Computed values

| Compound | Symmetry | System | Method | Remark | Result | lab value |
|---|---|---|---|---|---|---|
| Al$_4$SeS$_3$ | P3m1, #156 | neutral sulfur monovacancy (site 2 of 3), 32-atom cell, chemical potentials of the pure elements | PET-OMat-S+D3(BJ) (machine-learned potential) | - | energy of formation 3.9 eV | - |
| aluminum antimonide | R$\bar{3}$m, #166 | - | r2SCAN+D4 | - | density of states within about 0.2 eV of the Fermi energy 0.433 states/eV per atom; average Fermi velocity 10.91 10⁵ m/s | - |
| rocksalt rubidium hydride | - | - | DFT-PBEsol | - | one-third of the trace of the high-frequency dielectric tensor 2.955 | - |
| In$_4$Ga$_3$As$_7$ | Cm, #8 | neutral arsenic monovacancy (site 4 of 7), 42-atom cell, chemical potentials of the pure elements | DFT-PBEsol | doubtful | energy of formation 2.6 eV | - |
| In$_2$CO | R3m, #160 | - | WC | doubtful: it includes the strain energy of another functional's geometry | enthalpy of formation -0.1 eV per atom | - |
| BaZnF4 | Cmc21 | - | DFT (r2SCAN) | - | lattice parameter along the a axis 4.212 angstrom; cell length b 14.50 angstrom; c lattice constant 5.822 angstrom; density 5.206 g/cc; average nearest-neighbor distance 2.107 angstrom; minimum nearest-neighbour distance 1.964 angstrom | a = 4.191, b = 14.513, c = 5.836 Å (10 K, diffraction, on the paper's own axes) |
| Pd$_4$Se$_7$S | R3, #146 | - | DFT-PBE | - | density 6.929 g/cc; average nearest-neighbor distance 2.456 angstrom; lattice parameter along the a axis 8.821 angstrom; c lattice constant 10.78 angstrom; average bond length from Se to its 4 closest atoms 2.567 angstrom; average bond length from S to its 4 closest atoms 2.506 angstrom | - |
| Ga$_2$Al$_2$GeO$_8$ | Cm, #8 | neutral aluminum monovacancy (4-fold site), cell size N$_{atoms}$ = 26 | revPBE | - | net spin magnetic moment per cell 3 μB; maximum local spin moment 0.629 μB | - |
| epsilon-Ag3Sn | Pmmn | (100) surface, 4.8 Å film | DFT (LDA) | - | density of states within about 0.2 eV of the Fermi energy 0.452 states/eV per atom | - |
| CuAu-type NiPt | - | (110) slab, d$_{slab}$ = 9.5 Å | DFT-PBEsol | - | computed bandgap energy 0.0 eV | bulk Pt0.5Ni0.5 (alloy, disordered fcc, Fm-3m): band gap 0 eV (a metal, no gap) |
| Pb$_2$SSe | R$\bar{3}$m, #166 | (11$\bar{2}$0) slab, d$_{slab}$ = 8.5 Å | hybrid DFT (HSE06) | - | electron affinity 3.2 eV | - |
| Ruddlesden–Popper potassium tetrafluoronickelate | - | magnesium-for-nickel substitution, 1 in every 4 substituted | DFT-PBE | - | lattice parameter along the a axis 4.058 angstrom; c lattice constant 13.27 angstrom; mean dopant-site bond length (CN = 6) 2.015 angstrom; per-atom volume change ΔV/V$_0$ -0.129 % | - |
| YbMg$_2$Sb$_2$ | P$\bar{3}$m1, #164 | (0001) slab, d$_{slab}$ = 7.4 Å | HSE03 | 4f levels left out | computed bandgap energy 1.9 eV | - |
| Si$_3$As$_4$ | P$\bar{4}$3m, #215 | - | DFT (r2SCAN) | - | VRH shear modulus G 46.67 GPa; VRH Young's modulus 113.3 GPa; elastic constant C$_{11}$ 111.0 GPa; elastic constant C$_{12}$ 43.49 GPa; elastic constant C$_{44}$ 57.95 GPa; isotropic Poisson ratio (VRH) 0.214 | - |
| Al$_2$CS | P3m1, #156 | - | DFT-PBE | doubtful | orientationally averaged effective hole mass (harmonic average) 0.525 m0 | - |
| TaWN$_2$ | P3m1, #156 | (11$\bar{2}$0) slab, d$_{slab}$ = 9.2 Å | DFT (LDA) | doubtful: it includes the strain energy of another functional's geometry | surface energy γ 1.6 J/m^2 | - |
| RhCo$_2$ | P$\bar{3}$m1, #164 | (10$\bar{1}$0) slab, d$_{slab}$ = 9.0 Å | SevenNet-0 (machine-learned potential) | - | surface energy γ 2.1 J/m^2 | - |
| Sn2Pb3Si3 | Pm | - | DFT (LDA) | - | computed bandgap energy 0.0 eV | - |
| InAl$_5$As$_6$ | P1, #1 | - | DFT (r2SCAN) | - | computed maximum gap around the Fermi energy 1.866 eV; computed energy separation between the highest filled and lowest empty states 1.866 eV | - |
| gallium(II) sulfide | P$\bar{6}$m2, #187 | 2D slab, 1 ML | DFT (LDA) | - | effective mass of electrons 0.49 m0 | - |
| InGaS2 | P-3m1 | sheet, 1 layer | PBE+D3 | doubtful | electron affinity 4.2 eV | - |
| TaVO$_5$ | P2$_1$/m, #11 | 2D slab, 1 ML | MACE-MPA-0+D3(BJ) (machine-learned potential) | - | energy of cleavage 0.4 J/m^2 | - |
| Zr$_3$CN$_2$ | P$\bar{1}$, #2 | silicon-for-carbon substitution, 1 in every 4 substituted | SevenNet-0 (machine-learned potential) | - | substitution energy E$_{sub}$ 3.0 eV | - |
| SnGeS2TeSe | - | sheet | DFT (r2SCAN) | - | density of states within about 0.4 eV of the Fermi energy 0.204 states/eV per atom | - |
| RuNi | R$\bar{3}$m, #166 | palladium-for-nickel substitution, 1 in every 16 substituted | DFT (LDA) | doubtful: it includes the strain energy of another functional's geometry | substitution energy E$_{sub}$ 0.1 eV | - |
| chromium disulfide | I$\bar{4}$2d, #122 | (110) slab, d$_{slab}$ = 9.0 Å | DFT-PBE | - | surface energy γ 0.3 J/m^2 | - |
| yttrium(III) bromide | C2/m, #12 | 2D slab, N = 3 layers | r2SCAN+rVV10 | - | electron affinity 3.5 eV | - |
| wurtzite MgO | P63mc | (10-10) surface, 8.6 Å film | hybrid DFT (HSE06) | - | computed bandgap energy 4.3 eV | bulk MgO (rock-salt, Fm-3m): band gap 8.0 eV (approximate value) |
| Sn3Si4 | R3m | Al substituting for Si (site 1 of 8), 4.17% Al | DFT (r2SCAN) | - | density of states within about 0.4 eV of the Fermi energy 0.127 states/eV per atom | - |
| Cs3RbIrCuC4 | P3m1 | - | HSE03 | doubtful: it includes the strain energy of another functional's geometry | excess enthalpy over a mechanical mixture of P$\bar{3}$m1 Rb$_4$IrCuC$_4$ and P$\bar{3}$m1 Cs$_4$IrCuC$_4$ 2.905 meV/atom | - |
| Mg2SnPCl3 | P4/mmm | Al substituting for Sn, 1 in 4 | DFT-PBE | - | density of states within about 0.4 eV of the Fermi energy 0.145 states/eV per atom | - |
| cubic perovskite RbMgF3 | Pm-3m | Sr substituting for Rb, 12.5% Sr | DFT (r2SCAN) | doubtful | net spin magnetic moment per cell 0.226 μB; maximum local spin moment 0.003 μB | - |